According to WC, Zr4AlCdC2 [P-6m2] has a density of electronic states g(E) within roughly 0.2 eV on either side of the Fermi level of 0.593 states/eV per atom.
At the r2SCAN meta-GGA level, TiPtNiGa [F-43m] shows a density of electronic states g(E) within roughly 0.2 eV on either side of the Fermi level of 0.771 states/eV per atom and an average Fermi velocity of 3.053 10⁵ m/s.
According to r2SCAN meta-GGA, MoWO6 [P4mm] has an a-axis length of 5.296 Å, a c of 4.013 Å, a D_calc of 5.544 g/cm³, an average nearest-neighbour interatomic distance of 1.811 Å and a maximum distance from Mo to its first-shell neighbors of 1.893 Å.
At the r2SCAN meta-GGA level, InSnBi [Pnma] shows a formation energy from the elements of 0.14 eV atom⁻¹.
At the PET-OMat-S (machine-learned potential) level, Ta2Nb2C5 [Cm] shows a volume of 12.2 Å^3/atom.
According to WC, Li2HCl [R-3m] ((0001) in-plane biaxial strain of +3%) has a theoretical Eg of 3.83 eV.
At the MN15-L level, hexagonal WC [P-6m2] (+2.4% uniaxial strain along [1-100], other dimensions held) shows a density of electronic states g(E) within roughly 0.2 eV on either side of the Fermi level of 0.135 states/eV per atom.
At the BEEF-vdW level, ReMn2Ga [Fm-3m] shows an average Fermi velocity of 2.434 10⁵ m/s, a G_Hill of 109.3 GPa, a Young's modulus E in the Hill approximation of 287.0 GPa, an elastic tensor component C11 of 370.2 GPa, an elastic tensor component C12 of 197.2 GPa and an elastic tensor component C44 of 127.9 GPa.
According to DFT (PBEsol), K2InBiI6 [R3] has a lowest zone-center optical phonon frequency (negative if imaginary) of 27.18 1/cm.
At the optB88-vdW level, AlAsSiS [P3m1] ((0001) in-plane biaxial strain of -1%) shows a me* of 0.56 m_e.
At the PET-OMat-S+D3(BJ) (machine-learned potential) level, C6H10INO2 [P-1] (at 4 GPa) (remark: doubtful: the cell isn't fully relaxed) shows a volume of 8.1 Å^3/atom. In experiments on C6H10INO2 (P-1) at ambient pressure, the volume is 10.57 Å³/atom (293 K, diffraction).
According to DFT-LDA, CsK2InBr4 [I4/mmm] has a me* of 0.51 m_e.
At the PET-MAD-S 1.6 (machine-learned potential) level, Au2ZnSiS4 [I-4] shows a lowest zone-center optical phonon frequency (negative if imaginary) of -55.23 1/cm.
At the HSE06 hybrid DFT level, Sc3GeN [Pm-3m] (under 12 GPa pressure) shows a volume of 15.1 Å^3/atom.
At the rev-vdW-DF2 level, Al6Se5S [P3m1] (+3% biaxial strain in the (0001) plane) shows a me* of 0.43 m_e.
According to PET-OMat-S (machine-learned potential), rocksalt gallium(III) nitride ((110) in-plane biaxial strain of -0.75%) has an energy relative to the unstrained structure of 1.695 meV/atom and an average in-plane stress (tensile positive) of -3.709 GPa.
According to PET-OMat-S (machine-learned potential), V3MoAl2C2 [P3m1] has an elastic tensor component C44 of 130.8 GPa, a polycrystalline Poisson's ratio ν (Hill average) of 0.212, a longitudinal wave velocity of the polycrystalline aggregate of 7.742 km/s, a transverse wave speed cT in a polycrystalline solid of 4.682 km/s and a Debye characteristic temperature from elastic data of 666.0 K.
At the HSE06@PBE level, MgHgZnS3 [P3m1] shows a theoretical direct band gap of 1.931 eV.
At the rVV10 level, alpha-tetrafluoromethane [C2/c] (under 6 GPa pressure) shows a me* of 0.66 m_e.
At the PET-OMAD-S (machine-learned potential) level, WMoRuIr5 [Pmm2] shows a lowest zone-center optical phonon frequency (negative if imaginary) of 109.2 1/cm.
At the r2SCAN+D3(BJ)-ATM level, Ge2H8NO2P [P21/c] shows a volume of 12.0 Å^3/atom.
At the r2SCAN meta-GGA level, TiCu5 [F-43m] shows a formation energy from the elements of -0.02 eV atom⁻¹.
According to DFT (PBEsol), FeMnNi3 [Imm2] has a net spin moment of 1.30 μ_B/atom.
According to r2SCAN+D3(BJ), In3GaSe4 [P3m1] (-2.4% [11-20] uniaxial strain, lateral dimensions fixed) has a theoretical Eg of 0.97 eV.